Calculated properties

DFT (r2SCAN) gives Mg4Sn2SiGeN8 (P1) a mean clamped-ion dielectric constant of 4.893 and a long-wavelength refractive index n_∞ averaged over polarisation directions of 2.212.
AM05 predicts that Rh has an electronic density of states near the Fermi level (within about 0.4 eV) of 1.347 states/eV per atom.
PBE+D3 gives an orthorhombic ordered Sn₀.₅Si₀.₅O₂(010) slab (Cmmm) (9.7 Å thick film) an ionization potential (IP) of 6.97 eV.
HSE06@PBE gives trigonal BeZnSe₂ (P3m1) a calculated largest energy gap near the Fermi level of 3.242 eV and a calculated HOMO-LUMO energy gap ΔE_HL of 3.242 eV.
DFT (r2SCAN) predicts that a KCl(110) slab (15.8 Å thick film) has an ionization potential (IP) of 6.07 eV. In the lab, KCl (Fm-3m) shows an ionisation energy of 8.6 eV (slow-electron absorption).
DFT (PBEsol) gives a L10 NiPd(110) slab (7.5 Å thick film) a net magnetic moment μ of 0.56 Bohr magnetons per atom.
DFT (PBE) gives cubic MnFePtGa (F4̄3m) a lattice constant a of 5.989 angstrom, a crystal density of 11.61 g/cm^3, a mean nearest-neighbour (NN) spacing of 2.593 angstrom and a shortest interatomic contact of 2.593 angstrom.
PET-MAD-S 1.6 (machine-learned potential) gives a monoclinic AsSbSTe₂(010) slab (C2/m) (8.1 Å thick film) a surface energy σ of 0.08 J m⁻².